compound & space group & theory & result & experimental value \\
\hline
ScIn₂N₃ & Cm, no. 8 & r2SCAN & volume 14.3 Å³/atom & - \\
t-ZrO₂ & - & HSE06 & computed band gap 5.74 eV & band gap 5.8 eV (tetragonal) \\
SrCr2O4 & Pmmn & r2SCAN+U & formation energy -2.66 eV/atom & - \\
Fe₂Ti₂O₇ & C2/m, no. 12 & r2SCAN+U & magnetic moment 0.00 μB/atom & - \\
beta-Ca₃N₂ & - & DD-RSH-CAM & computed band gap 2.02 eV & Ca3N2 (α, anti-bixbyite, Ia-3): band gap 1.55 eV \\
Ca₂La₄Ni₃N₆ & Immm, no. 71 & r2SCAN & formation energy -1.09 eV/atom & - \\
LiNiMo2N4 & Pbcm & PBEsol & volume 9.1 Å³/atom & - \\
orthorhombic LaFeO3 & Pnma & r2SCAN & volume 12.1 Å³/atom & volume 12.11 Å³/atom (diffraction) \\
CaCu5-type ThNi₅ & - & r2SCAN & shear modulus 71 GPa; Young's modulus 187 GPa & - \\
HfGe4Bi5 & Pm & r2SCAN+rVV10 & density 9.05 g/cm³; energy above competing phases 102 meV/atom; cohesive energy 3.62 eV/atom; states at Fermi level 0.26 per eV per atom & - \\
Mg₃Zn₂O₅ & I4/mmm, no. 139 & r2SCAN & computed band gap 1.47 eV & - \\
Ti₂VGa & F-43m, no. 216 & PBEsol+DMFT at 600 K with a fixed double counting, paramagnetic & paramagnet's gap by DMFT 0.0 eV; mass enhancement by DMFT 1.64; electronic heat capacity coefficient γ by DMFT, per formula unit 33.2 mJ/(mol K²); largest instantaneous local moment along one axis by DMFT 2.19 μB; paramagnet's largest lasting local moment along one axis by DMFT 0.94 μB & - \\
o′-P₂O₅ & Pnma, no. 62 & HSE06 & computed least direct gap 7.25 eV & - \\
Y₃AlH₄(100) surface & P4/mmm, no. 123 & r2SCAN & surface energy 1.33 J/m2 & - \\
Pt₂ZrSe₄ & P6₃/mmc, no. 194 & r2SCAN+rVV10 & formation energy -0.73 eV/atom & - \\
Cs₂As₃ & Fmmm, no. 69 & SCAN & computed band gap 0.67 eV & - \\